First-principles data

Crystal & Symmetry & Functional & Poisson's ratio from the Hill-averaged bulk and shear moduli & Isotropic aggregate V_P [km/s] & v_t (polycrystal) [km/s] & Debye temperature from elastic wave velocities [K] & experiment \\
\hline
half-Heusler NiSnTi & F-43m & PET-OMAD-S (machine-learned potential) & 0.268 & 5.412 & 3.048 & 393.7 & Poisson's ratio = 0.271 (half-Heusler, polycrystal, RUS), Debye temperature = 417 K (calorimetric, low-temperature specific heat) \\